## monoclinic HfO2 [P21/c]
rev-vdW-DF2 results
formation enthalpy: -3.69 eV per atom
expt.: formation enthalpy = -1140 kJ/mol (monoclinic, 298 K)

## 3R-silver gallate
B3LYP results
B0: 143 GPa
expt.: bulk modulus = 169 GPa (3-layer polytype, powder, synchrotron XRD to 9.7 GPa)

## Heusler Ni2ZrAl
r2SCAN0 results
Ni spin moment: 0.64 Bohr magnetons

## EuIr2Si2 [I4/mmm]
r2SCANh results
remark: perhaps far from converged in the k-mesh
ΘD: 391 K
expt.: Debye temperature = 270 K (single crystal, calorimetric, low-temperature specific heat)